Simulation summary

Crystal, Symmetry, Case, Method, Result, expt.
TlBiTe2, #166, -, B3LYP, volume per atom 38.4 Å³/atom, -
CsYHgSe3, #63, lattice parameters and atomic positions from r2SCAN+rVV10, QSGW, theoretical bandgap energy 3.27 eV, "band gap = 2.54 eV (single crystal, (001) face, single-crystal optical absorption)"
MnP-type NiSi, -, -, GGA-PBEsol, volume per atom 11.8 Å³/atom, volume = 12.15 Å³/atom (diffraction)
SnF4, I4/mmm, -, vdW-DF3-opt2, E_form -2.47 eV atom⁻¹, "formation enthalpy = -1188 kJ/mol, or -2.463 eV/atom (298.15 K)"
α-SnSe, Pnma, -, optB88-vdW, elastic modulus C33 34.3 GPa; elastic modulus C44 32.3 GPa; elastic modulus C66 12.2 GPa, -
ZrB12, #225, -, r²SCAN, elastic modulus C33 450 GPa; elastic modulus C44 268 GPa; elastic modulus C66 268 GPa, C44 = 265 GPa (low-temperature measurement)
olivine-type Cd2GeO4, #62, -, r²SCAN, cohesive energy (Ec) 4.05 eV atom⁻¹, -
perovskite KTaO3, -, -, vdW-DF3-opt2, a 4.000 Å, a = 3.98 Å (cubic)